Calculated properties

Sr$_4$Hf$_3$O$_{10}$ in I4/mmm, #139, -0.5% equibiaxial strain in (110); HSE06 hybrid DFT; computed bandgap: 5.23 eV
Pd$_5$Co$_2$Sn in I4/mmm, #139; HSE06 hybrid DFT; computed bandgap: 0.00 eV
Rh2O3(II)-type indium oxide; HSE06@PBE; computed bandgap: 2.40 eV [experiment: In2O3 (bixbyite, Ia-3): band gap = 2.9 eV]
Pt$_3$IrGe$_4$ in C2/m, #12; AM05; computed bandgap: 0.00 eV
CaSnO3 in R-3, +1.5% shear strain between [1-100] and [11-20]; DFT (PBEsol); computed bandgap: 3.01 eV [experiment: unstrained CaSnO3 (R-3): band gap = 4.4 eV (powder, optical absorption)]
MnRh$_2$WO$_8$ in Cmmm, #65, -1.2% equibiaxial strain in (100); PBEsol+DMFT; computed bandgap: 0.30 eV
θ-TaN in P-6m2, +6.75% shear strain between [1-100] and [11-20]; optB88-vdW; computed bandgap: 0.00 eV [experiment: unstrained TaN (ε, hexagonal B35): band gap = 0 eV (a metal, no gap)]
Sr$_2$Ca$_2$AsBiO in I4mm, #107; DD-r2SCANH; computed bandgap: 1.75 eV
Ru$_3$Ni$_2$Cu in P4mm, #99, -2.25% equibiaxial strain in (001); LAK; computed bandgap: 0.00 eV
ZnCdSn$_2$O$_6$ in R3, #146; DFT-LDA; computed bandgap: 0.78 eV
GaTaO4 in P21212; evGW0@r2SCAN; computed bandgap: 4.76 eV [experiment: GaTaO4 (P2/c): band gap = 4.61 eV (powder, diffuse reflectance)]
Ag$_2$Cu$_5$ in I4/mmm, #139; HSE06 hybrid DFT; computed bandgap: 0.00 eV